Computed values

As measured, unstrained ZnGeN2 (Pna21) has a volume of 11.40 Å³/atom (diffraction). According to PET-OMAD-S+D3(BJ) (machine-learned potential), zinc germanium nitride (ZnGeN2) in P3m1 (+1.6% equibiaxial strain in (10-10)) has a volume of 11.5 Å³ per atom. In the lab, Rb (Im-3m) shows a volume of 87.10 Å³/atom (5 K, diffraction). At the PBE level, body-centered cubic rubidium shows a volume of 91.1 Å³ per atom.